## CdBe2Se2S in No. 9
PBEsol+D3 results
remark: doubtful: it includes the strain energy of another functional's geometry
energy of mixing from CdBe2S3 and CdBe2Se3 in the Cc structure: 3.768 meV/atom

## CsCl-type ScZn (110) surface, 11.7 Å thick
r2SCAN results
theoretical band gap: 0.00 eV

## HfZr2Ga2 (100) surface in No. 127, 10.8 Å thick
MS-PBEl results
density of states within about 0.2 eV of the Fermi level: 1.203 states/eV per atom

## Pd4AuSn (110) surface in No. 12, 14.2 Å thick
LDA results
theoretical band gap: 0.00 eV

## Y6As2SbBi3 in No. 2, substitutional lanthanum impurity at the yttrium site (LaY) (next to 3 As and 3 Bi), 1 out of 18
HISS results
density of states within about 0.4 eV of the Fermi level: 0.087 states/eV per atom

## Ni6In2C in No. 225
mBEEF results
remark: doubtful: it includes the strain energy of another functional's geometry
formation energy: -0.08 eV/atom

## RhPdCuIn in No. 216
HSE06 results
Poisson's ratio (Hill average): 0.330

## Fe5Pt6Ni in No. 65, neutral vacancy on the iron sublattice (VFe) (site 2 of 3), 36-atom host supercell
PBEsol results
density of states within about 0.4 eV of the Fermi level: 0.907 states/eV per atom
spin polarisation near the Fermi level: -35.20 %
net spin moment of the cell: 50.1 μB
largest spin moment on one atom: 3.085 μB

## Ti2MoSi2 in P4/mbm
PBEsol results
density of states within about 0.4 eV of the Fermi level: 0.503 states/eV per atom

## NbIr in No. 51
HSE06 results
theoretical band gap: 0.00 eV
measured: NbIr (phase not stated): band gap = 0 eV (a metal, no gap)

## chalcopyrite CuBS2, substitutional tantalum impurity at the copper site (TaCu), 1 out of 8
DD-r2SCANH results
theoretical widest gap near the Fermi level: 1.256 eV
theoretical gap between filled and empty levels: 0.821 eV
measured: CuBS2 (I-42d): optical gap = 3.61 eV (at an unstated temperature, by diffuse reflectance, on a powder)

## FeSi-type RuSi in P213, Lu substituting for Ru, 1 in 16
r2SCAN+D3(BJ)-ATM+SOC results
substitution energy: 1.13 eV

## CuGaCl2I2 in No. 1, neutral vacancy on the gallium sublattice (VGa), 36-atom cell, μi = μi(pure element)
r2SCAN+rVV10 results
remark: doubtful: it includes the strain energy of another functional's geometry
formation energy: 3.87 eV

## Ru2NiCu in P4/mmm, (110) surface, 3.6 Å film
PBEsol results
surface energy: 2.61 J/m2

## La2Cu2Ga in No. 127, substitutional indium impurity at the gallium site (InGa), 1 out of 6
HSE12 results
density of states within about 0.4 eV of the Fermi level: 0.539 states/eV per atom

## Ac2SH4 in No. 166
PBEsol results
theoretical widest gap near the Fermi level: 2.381 eV
theoretical gap between filled and empty levels: 2.381 eV

## BaSiF6 in No. 166
rMS-RPBEl results
theoretical smallest direct gap: 8.639 eV

## CaF2 (311) surface in No. 225, 11.5 Å thick
LDA results
electron affinity: 1.87 eV

## K2NiF4-type Ca2SiO4 in I4/mmm
RS-DDH results
theoretical widest gap near the Fermi level: 7.217 eV
theoretical gap between filled and empty levels: 7.217 eV

## Nb5S2 (110) surface in No. 139, 9.5 Å thick
r2SCAN results
density of states within about 0.2 eV of the Fermi level: 0.688 states/eV per atom

## CdHg2Se2Te (100) surface in No. 36, 19.8 Å thick
PET-OMat-S (machine-learned potential) results
surface energy: 0.09 J/m2

## InAlPSb in Pmc21, Ge substituting for Sb, 1 in 8
r2SCAN results
lattice constant a: 4.108 Å
lattice constant b: 7.402 Å
lattice constant c: 7.031 Å
mean distance from the doped site to its 4 nearest neighbours: 2.547 Å
change in volume per atom: -1.502 %

## NiRhF6 in P312, neutral H interstitial, 24-atom cell, from the pure elements
HSE06 results
remark: doubtful: it includes the strain energy of another functional's geometry
formation energy: -1.16 eV

## AgAl7 in No. 225, substitutional palladium impurity at the silver site (PdAg), 1 out of 4
PET-OMat-S (machine-learned potential) results
substitution energy: -1.60 eV

## Y8IrZn2 in No. 12
vdW-DF results
density of states within about 0.4 eV of the Fermi level: 0.904 states/eV per atom

## BaTeO4 in No. 14
mBJ results
theoretical widest gap near the Fermi level: 4.447 eV
theoretical gap between filled and empty levels: 4.447 eV

## AgInTe2 in I-42d, Pb substituting for In, 1 in 8
PET-OMat-S (machine-learned potential) results
substitution energy: 0.79 eV

## Pt5Ni4Cu (110) surface in No. 123, 5.7 Å thick
PBEsol results
surface energy: 2.42 J/m2

## YZrZn2 in No. 225
BEEF-vdW results
remark: doubtful: it includes the strain energy of another functional's geometry
formation energy: -0.26 eV/atom

## SrRu2O6 in P-31m
r2SCAN+D3(BJ) results
theoretical gap between filled and empty levels: 0.000 eV

## Rb2Mn3S4 in C2/m, neutral Rb interstitial, 36-atom cell, from the pure elements
SevenNet-l3i5 (machine-learned potential) results
remark: not the ground state
formation energy: 0.49 eV

## Ti3VTe8 in No. 166, neutral vacancy on the titanium sublattice (v_Ti), 24-atom cell, μi = μi(pure element)
r2SCAN+D3(BJ) results
formation energy: 3.77 eV